Computed values

1. MgSc2Zr [P4/mmm]: PBEsol bulk modulus 59 GPa
2. calcium indium oxide (CaIn2O4) [No. 63]: PBEsol shear modulus (Hill average) 65.71 GPa, Young's modulus (Hill average) 171.5 GPa, Poisson's ratio (Hill average) 0.305, longitudinal speed of sound in a polycrystal 6.102 km/s, transverse speed of sound in a polycrystal 3.232 km/s
3. Sr6AsN [No. 12], uniaxially strained by -3% along [100]: r²SCAN+D3(BJ)-ATM volume 39.1 Å³ per atom
4. SnCd3SeTe3 [No. 160]: HSE06 calculated smallest direct gap 1.413 eV
5. MgTiRhAl [F-43m]: r2SCAN bulk modulus 141 GPa
6. 4Hb-TaS2, (0001) plane strained biaxially by +1%: r²SCAN+D3(BJ) volume 19.5 Å³ per atom; vs experimental value: unstrained TaS2 (Fmm2): volume = 35.06 Å³/atom (diffraction)
7. SnSi13 [R3m]: PET-OMat-S (machine-learned potential) lowest optical phonon at the zone centre (negative if imaginary) 47.65 cm⁻¹, mean lattice thermal conductivity at 300 K 42.66 W/(m K), lattice thermal conductivity across the c axis at 300 K 54.99 W/(m K), lattice thermal conductivity along the c axis at 300 K 18.00 W/(m K), mean lattice thermal conductivity at 300 K with a single isotope of each element 45.63 W/(m K)
8. potassium strontium mercury antimonide (KSrHgSb) [No. 216]: WC hole mass (harmonic mean over directions) 0.331 m_e
9. Ba-La compound BaLa [No. 187], constrained to the BaSr lattice: PBEsol (remark: doubtful) Drude plasma energy (along c) 2.440 eV
10. BiSbTe3 [P2/m], at 1.5 GPa: PET-OMAD-S+D3(BJ) (machine-learned potential) volume 29.7 Å³ per atom
11. Mg5S3Te2 [No. 119]: MACE-MPA-0 (machine-learned potential) volume 27.5 Å³ per atom
12. potassium barium vanadium oxide (KBaV2O6) [No. 225], constrained to the KBaTa2O6 lattice: PBEsol+DMFT largest lasting moment of a d shell in the paramagnet 0.242 μB, largest instantaneous moment of a d shell 1.534 μB, mass enhancement of the quasiparticles 1.394
13. barium cadmium oxide (Ba2CdO3) [No. 71]: SCAN (remark: doubtful: it includes the strain energy of another functional's geometry) formation energy -2.24 eV per atom
14. lanthanum ruthenium bismuth oxide (LaRuBiO6) [No. 149]: PBEsol shear modulus (Hill average) 47.22 GPa, Young's modulus (Hill average) 125.7 GPa, elastic constant C11 220.7 GPa, elastic constant C12 121.3 GPa, elastic constant C13 90.91 GPa, elastic constant C33 130.6 GPa
15. Ru-Pt-Al compound Ru5PtAl6 [No. 12]: MACE-MPA-0 (machine-learned potential) volume 13.6 Å³ per atom
16. Nb-Mo compound NbMo7 [No. 139]: PBEsol volume 15.6 Å³ per atom